Calculated properties

Q: What does r²SCAN give for TaO2 [P21/c]?
A: The theoretical energy band gap is 0.29 eV.
Experimentally, TaO2 (P42/mnm) has a band gap of 0.3 eV (film, spectroscopic ellipsometry).

Task: estimate the r²SCAN result for Ba2Ga2O5 [Imma].
Answer: theoretical energy band gap 1.73 eV

Task: estimate the r²SCAN result for YPd2Mg3 [P6/mmm].
Answer: theoretical energy band gap 0.00 eV

Task: estimate the LAK result for Ta8Nb2Pt [C2/m].
Answer: theoretical energy band gap 0.00 eV